PET-OMat-S (machine-learned potential) predicts that hexagonal TaNbMo2Co12 intermetallic (space group P-6m2) has a wavenumber of the lowest-lying optical phonon at the Brillouin zone centre (negative if imaginary) of 101.4 1/cm. r²SCAN predicts that rhombohedral InAlPSb (space group R3m) (+1% biaxial strain in the (0001) plane) has a wavenumber of the lowest-lying optical phonon at the Brillouin zone centre (negative if imaginary) of 55.28 1/cm. Stillinger-Weber (force field) gives trigonal Cd4SSe2Te (space group P3m1) (+2% biaxial strain in the (0001) plane, other dimensions held) a wavenumber of the lowest-lying optical phonon at the Brillouin zone centre (negative if imaginary) of 45.75 1/cm. EAM (force field) predicts that hcp Cu (+2% biaxial strain in the (0001) plane) has a wavenumber of the lowest-lying optical phonon at the Brillouin zone centre (negative if imaginary) of 118.8 1/cm. MACE-MPA-0 (machine-learned potential) predicts that cubic WNi2Al intermetallic (space group Fm-3m) has a wavenumber of the lowest-lying optical phonon at the Brillouin zone centre (negative if imaginary) of 109.3 1/cm. Stillinger-Weber (force field) predicts that a sheet of WS2 (+3.2% uniaxial strain in its plane, at right angles to a shortest lattice vector, other dimensions held) has a wavenumber of the lowest-lying optical phonon at the Brillouin zone centre (negative if imaginary) of 274.7 1/cm. SevenNet-l3i5 (machine-learned potential) gives monoclinic magnesium cadmium zinc oxide MgCdZnO3 (space group Cm) a wavenumber of the lowest-lying optical phonon at the Brillouin zone centre (negative if imaginary) of 88.29 1/cm. GFN1-xTB (tight binding) gives a two-dimensional (2D) nanosheet of zirconium sulfide ZrS2 (-0.75% uniaxial strain along a shortest lattice vector) a wavenumber of the lowest-lying optical phonon at the Brillouin zone centre (negative if imaginary) of 164.2 1/cm. MACE-MPA-0 (machine-learned potential) gives tetragonal Mg3STe2 (space group I-4m2) a wavenumber of the lowest-lying optical phonon at the Brillouin zone centre (negative if imaginary) of 48.71 1/cm. GGA-PBEsol predicts that trigonal magnesium nickel oxide MgNi2O3 (space group P-3m1) has a wavenumber of the lowest-lying optical phonon at the Brillouin zone centre (negative if imaginary) of 162.1 1/cm. PW91 gives tetragonal WO3 (space group P4/nmm) a wavenumber of the lowest-lying optical phonon at the Brillouin zone centre (negative if imaginary) of -182.0 1/cm. MACE-MPA-0 (machine-learned potential) gives zinc-blende ZnS (+1.5% shear strain between [110] and [001]) a wavenumber of the lowest-lying optical phonon at the Brillouin zone centre (negative if imaginary) of 249.4 1/cm. r²SCAN predicts that AlCu (space group Pmmn) (+1.2% biaxial strain in the (010) plane) has a wavenumber of the lowest-lying optical phonon at the Brillouin zone centre (negative if imaginary) of 117.3 1/cm. GGA-PBE predicts that NiAl3 (space group I4/mmm) has a wavenumber of the lowest-lying optical phonon at the Brillouin zone centre (negative if imaginary) of 120.5 1/cm. GGA-PBEsol predicts that orthorhombic Ca2Si (+5.4% shear strain between [100] and [010]) has a wavenumber of the lowest-lying optical phonon at the Brillouin zone centre (negative if imaginary) of 92.00 1/cm. MACE-MPA-0 (machine-learned potential) gives trigonal beryllium yttrium niobium silicide Be2YNbSi2 (space group P-3m1) a wavenumber of the lowest-lying optical phonon at the Brillouin zone centre (negative if imaginary) of 154.8 1/cm. vdW-DF predicts that Hg2STe (space group P3m1) (+1% biaxial strain in the (0001) plane) has a wavenumber of the lowest-lying optical phonon at the Brillouin zone centre (negative if imaginary) of 10.19 1/cm. PET-OMat-S (machine-learned potential) gives monoclinic Co4Ag intermetallic (space group C2) a wavenumber of the lowest-lying optical phonon at the Brillouin zone centre (negative if imaginary) of 63.07 1/cm. GGA-PBE gives rhombohedral potassium bismuth oxide KBiO3 (space group R-3c) (remark: doubtful: the smearing may have much effect on the result) a wavenumber of the lowest-lying optical phonon at the Brillouin zone centre (negative if imaginary) of 52.69 1/cm. GGA-PBEsol gives trigonal indium yttrium oxide InYO3 (space group P3m1) (on the lattice of LaYO3) a wavenumber of the lowest-lying optical phonon at the Brillouin zone centre (negative if imaginary) of 60.06 1/cm. GGA-PBEsol gives monoclinic gallium aluminum arsenide Ga3AlAs4 (space group Cm) (-1% biaxial strain in the (001) plane) a wavenumber of the lowest-lying optical phonon at the Brillouin zone centre (negative if imaginary) of 57.28 1/cm. GGA-PBEsol gives cubic SrTiO3 (+1% biaxial strain in the (001) plane) a wavenumber of the lowest-lying optical phonon at the Brillouin zone centre (negative if imaginary) of -141.2 1/cm and a one-third of the trace of the high-frequency dielectric tensor of 6.404. In the lab, unstrained SrTiO3 (cubic perovskite, Pm-3m) shows an electronic permittivity of 5.1 (single crystal, ellipsometry). Stillinger-Weber (force field) gives trigonal CdZn3S3Se (space group P3m1) (+1.5% biaxial strain in the (0001) plane) a wavenumber of the lowest-lying optical phonon at the Brillouin zone centre (negative if imaginary) of 60.10 1/cm. GGA-PBEsol predicts that TiO2 (space group P3121) (on the lattice of SnO2) has a wavenumber of the lowest-lying optical phonon at the Brillouin zone centre (negative if imaginary) of 96.00 1/cm, a one-third of the trace of the high-frequency dielectric tensor of 3.982, a n∞ (orientational average) of 1.996 and an optical birefringence (extraordinary minus ordinary) of 0.141. Experimentally, unstrained TiO2 (phase not stated) has a refractive index of 2.58. Experimentally, unstrained TiO2 (rutile, P42/mnm) has an electronic permittivity of 7 and a size of the birefringence of 0.275 (at 589 nm). GGA-PBE gives wurtzite AlP (space group P63mc) a wavenumber of the lowest-lying optical phonon at the Brillouin zone centre (negative if imaginary) of 105.1 1/cm and a one-third of the trace of the high-frequency dielectric tensor of 8.178. In the lab, AlP (F-43m) shows an electronic permittivity of 7.54. GGA-PBEsol predicts that trigonal indium gallium phosphide InGaP2 (space group P3m1) (+4.5% shear strain between [11-20] and [1-100]) has a wavenumber of the lowest-lying optical phonon at the Brillouin zone centre (negative if imaginary) of 59.44 1/cm. GGA-PBE gives Al6P2As3Sb (space group Cm) (+1.6% uniaxial strain along [001]) a wavenumber of the lowest-lying optical phonon at the Brillouin zone centre (negative if imaginary) of 75.93 1/cm. PBE+D3(BJ) predicts that monoclinic zirconium tin selenide ZrSnSe4 (space group P2/m) has a wavenumber of the lowest-lying optical phonon at the Brillouin zone centre (negative if imaginary) of 34.32 1/cm. LDA predicts that a sheet of HfZrSe4 (+3% biaxial strain in its plane) has a wavenumber of the lowest-lying optical phonon at the Brillouin zone centre (negative if imaginary) of 46.34 1/cm. PET-OMat-S (machine-learned potential) predicts that a sheet of HfSeTe (+2.4% biaxial strain in its plane) has a wavenumber of the lowest-lying optical phonon at the Brillouin zone centre (negative if imaginary) of 38.16 1/cm. GGA-PBE gives Nb2S5 (space group P2/m) a wavenumber of the lowest-lying optical phonon at the Brillouin zone centre (negative if imaginary) of -140.6 1/cm. PET-OMat-S (machine-learned potential) predicts that monoclinic GaAl5P3As3 (space group Cm) has a wavenumber of the lowest-lying optical phonon at the Brillouin zone centre (negative if imaginary) of 63.18 1/cm.